First-principles data

* RbZnIBr2 (space group P21/m, #11): r²SCAN+rVV10 ΔHf -1.3 eV per atom
* C5H12ClN (space group P21/c, #14): r²SCAN+rVV10 ΔHf -0.3 eV per atom
* Ba2CuZnO4 (space group P4/mmm, #123): r²SCAN+U ΔHf -2.0 eV per atom
* AuGaSn (space group Cmc21): r2SCAN ΔHf -0.1 eV per atom
* La3BiTe2 (space group Cmmm): r²SCAN+rVV10 ΔHf -1.7 eV per atom
* BiInSeS2 (space group P21/m, #11): r²SCAN+rVV10 ΔHf -0.6 eV per atom
* Cu2MnTiS4 (space group I-42m, #121): r2SCAN ΔHf -0.9 eV per atom
* Ba2AgAu2 (space group P4/mbm, #127): r2SCAN ΔHf -0.6 eV per atom
* γ-glycine (C2H5O2N): r²SCAN+rVV10 ΔHf -0.6 eV per atom [experiment: formation enthalpy = -528.6 kJ/mol (298.15 K, Active Thermochemical Tables evaluation)]
* La3Sn2Ge2 (space group Immm): r2SCAN ΔHf -0.8 eV per atom
* TaAu8 (space group I4/mmm): r2SCAN ΔHf 0.0 eV per atom
* AgIn(SeO3)2 (space group Pnma, #62): r2SCAN ΔHf -1.0 eV per atom
* Sc2CuSb (space group Amm2, #38): r2SCAN ΔHf -0.6 eV per atom
* Sc10RuPd3 (space group P63/mmc, #194): r2SCAN ΔHf -0.5 eV per atom
* Mn2RhPd (space group Cmmm, #65): r2SCAN ΔHf -0.5 eV per atom
* Cs3LaAc2Te6 (space group C2/m, #12): r²SCAN+rVV10 ΔHf -1.8 eV per atom
* CaBi7Ti6O24 (space group P1): r2SCAN ΔHf -2.4 eV per atom
* Sc4GaAlO (space group Cmcm, #63): r2SCAN ΔHf -1.2 eV per atom
* CaCrO3 (space group P-1): r²SCAN+U ΔHf -2.6 eV per atom
* Li5SiN3 (space group C2/c, #15): r2SCAN ΔHf -0.8 eV per atom
* BaFe3Sn6 (space group Cmcm): r2SCAN ΔHf -0.1 eV per atom
* C17H12BrF5N2 (space group P1, #1): r²SCAN+rVV10 ΔHf -0.3 eV per atom
* Y2RhAu3Ga4 (space group P-4m2, #115): r2SCAN ΔHf -0.7 eV per atom
* Na2MnZr2Te6 (space group C2/m, #12): r²SCAN+rVV10 ΔHf -1.0 eV per atom
* C22H32F12N8P2Pd (space group P-1, #2): r²SCAN+rVV10 ΔHf -0.6 eV per atom
* TiNi5Si (space group P4/mmm): r2SCAN ΔHf -0.4 eV per atom
* Hg3CdH4 (space group Immm, #71): r²SCAN+rVV10 ΔHf 0.1 eV per atom
* CoPdP2O7 (space group C2, #5): r²SCAN+U ΔHf -1.9 eV per atom
* Pd4GeAs (space group Pnma, #62): r2SCAN ΔHf -0.5 eV per atom
* Cs3Pu2HfTe6 (space group C2/m, #12): r²SCAN+rVV10 ΔHf -1.3 eV per atom
* Ra2AcSbO6 (space group R-3, #148): r2SCAN ΔHf -2.8 eV per atom
* LaMnIrSi2 (space group I-4m2, #119): r2SCAN ΔHf -0.9 eV per atom